Compound; Symmetry; Case; observed; Theory; Remark; Result
cubic GaPtMn; F-43m, cubic; using the MnPtSb cell parameters; -; PBEsol; without LO-TO splitting; top zone-centre optical mode 154 cm^-1
orthorhombic HfGeTi₂O₈; Pmm2, orthorhombic; -; -; rVV10; -; volume per atom 11.4 Å3/atom
trigonal Ge₂SbGaS₅; P3m1, trigonal; -; -; rev-vdW-DF2; -; "density 4.421 g/cc; average nearest-neighbour interatomic distance 2.607 Å; length of lattice vector a 3.767 Å; c-axis lattice parameter 15.19 Å; avg. 1NN shell distance (S site) 2.675 Å"
orthorhombic GaInPSb; Pmm2, orthorhombic; ε_biax = +1.6% in the (010) plane; -; PBEsol; -; volume per atom 27.4 Å3/atom
monoclinic Ge₄S₂SeTe; Cm, monoclinic; -; -; LDA; -; average electron effective mass 0.24 m₀
ferroelectric orthorhombic zirconium(IV) oxide; -; -; -; PBE; -; longest Zr bond length in the first coordination shell 2.300 Å
Ba2CuMoSe6; I4/m; -; -; AM05; -; net spin moment 0.13 μB per atom
VCr2AlO6; R3; -2% biaxial strain in the (0001) plane; -; HSEsol; not the ground state; calculated bandgap energy 3.09 eV
monoclinic NiPd₂PtSi₄; Pm, monoclinic; under uniaxial strain of +2.25% in the [010] direction, other dimensions fixed; -; PBEsol; -; density of states N(E) averaged over approximately EF ± 0.2 eV 0.298 states/eV per atom
orthorhombic MoW₃O₁₂; Pmm2, orthorhombic; ε_biax = -1.6% in the (001) plane; -; PBE; -; calculated bandgap energy 0.36 eV
tetragonal SnHfO₄; P4/mmm, tetragonal; -; -; CHGNet 0.3.0 (machine-learned potential); -; volume per atom 11.1 Å3/atom
rhombohedral ZnCdTe₂; R3m, rhombohedral; -; -; HSE06@PBE; -; calculated bandgap energy 1.57 eV
hexagonal AlBNP; P-6m2, hexagonal; -; -; RPBE+D3(BJ); -; calculated bandgap energy 0.54 eV
monoclinic Zn₂MgO₃; Cm, monoclinic; biaxially strained by +2% in the (001) plane, cell otherwise fixed; -; LDA; -; average electron effective mass 0.21 m₀
trigonal Hg₂Cd₂S₃Te; P3m1, trigonal; -; -; Stillinger-Weber (force field); -; bulk modulus 58 GPa
orthorhombic Mg₂PbSeTe₂; Imm2, orthorhombic; +2% axial strain in the [010] direction; -; r²SCAN; -; average electron effective mass 0.56 m₀
hexagonal Ga₂Y; P6/mmm, hexagonal; -1.5% axial strain in the [0001] direction; unstrained Ga2Y (C32, P6/mmm): band gap 0 eV (a metal, no gap); LAK; -; calculated bandgap energy 0.00 eV
rosiaite-type calcium metaantimonate; -; ε_biax = +2.4% in the (10-10) plane; unstrained CaSb2O6 (P-31m): band gap 5.0 eV (powder, optical); PBE; -; calculated bandgap energy 2.79 eV
Mn5SbO12; C2/m; +1.2% biaxial strain in the (001) plane; -; PBE+D3(BJ); -; "longest O bond length in the first coordination shell 2.040 Å; εzz (z normal to the (001) plane) -1.083 %"
rhombohedral zinc germanium dinitride; R-3m, rhombohedral; ε_biax = +0.5% in the (10-10) plane; unstrained ZnGeN2 (Pna21): volume 11.40 Å³/atom (diffraction); PET-OMAD-S (machine-learned potential); -; volume per atom 9.5 Å3/atom
cubic SnAg₃; Pm-3m, cubic; -; -; SevenNet-l3i5 (machine-learned potential); -; "polycrystalline longitudinal sound velocity 3.051 km/s; polycrystalline transverse sound velocity 1.039 km/s; Debye temperature derived from elastic moduli 130.4 K"
cubic Si₇C; P-43m, cubic; -; -; GFN1-xTB (tight binding); -; density of states N(E) averaged over approximately EF ± 0.2 eV 0.144 states/eV per atom
tetragonal Hf₂CaBaO₆; P4/mmm, tetragonal; 3 GPa; -; PBE; doubtful; harmonic average of the effective mass of holes over crystal directions 1.264 m₀
orthorhombic AlBN₂; Amm2, orthorhombic; 1 GPa; -; rVV10; -; average electron effective mass 0.45 m₀